Simulation summary

formula; symmetry; functional; remark; result; observed
C-type iron(III) metaphosphate; -; r2SCAN+U; -; "mass per unit volume 3.05 g/cc; formation energy ΔEcp relative to the most competing phases -67 meV/atom"; FeP3O9 (amorphous): density = 2.8 g/cm³ (melt-quenched glass)
orthorhombic terbium(III) telluride; Fddd; r²SCAN; 4f levels left out; calculated energy gap 0.9 eV; -
hexagonal ditantalum nitride; P-31m; G0W0 from r2SCAN; -; "G0W0 quasiparticle lifetime of electrons 2 eV above the Fermi level 8.1 fs; λ_IMFP of electrons at an energy of 2 eV (G0W0) 3.2 nm; λ_IMFP of electrons at an energy of 5 eV (G0W0) 0.5 nm; G0W0 hole lifetime at 2 eV 9.5 fs; hole IMFP at 2 eV (G0W0) 2.1 nm"; -
orthorhombic GaScO3; Pna21; r2SCAN+rVV10; -; "lowest optical phonon frequency at Γ 96 1/cm; highest Γ-point phonon frequency including LO–TO splitting 793 1/cm"; -
orthorhombic HgCsI3; Pmma; r2SCAN+rVV10, averaged at 300 K; -; ⟨mh*⟩ 3.27 m_0; -
L21 MnCo2Si; -; r²SCAN; -; volume 11 A^3/atom; volume = 11.09 Å³/atom (diffraction)
alpha-MnMoO4; C2/m; a learned potential, harmonic, on a structure that the potential relaxed and DFT didn't; -; "lowest Γ-point optical phonon frequency from a machine-learned potential (negative if imaginary) 20 1/cm; highest Γ-point phonon frequency without LO-TO splitting (machine-learning potential) 962 1/cm; lowest phonon frequency at cell-doubling wavevectors from a machine-learning potential (negative if imaginary) -36 1/cm; largest imaginary phonon frequency from a machine-learning potential (given as negative, 0 if none) -36 1/cm; MLIP maximum phonon frequency 993 1/cm"; highest zone-centre phonon = 944 cm⁻¹ (powder, Raman spectroscopy)
rhombohedral TaZr3C3N; R3m; r²SCAN; -; "mass per unit volume 8.53 g/cc; formation energy ΔEcp relative to the most competing phases 9 meV/atom; cohesive energy 7.79 eV per atom; density of states at the Fermi energy 0.23 per eV per atom"; -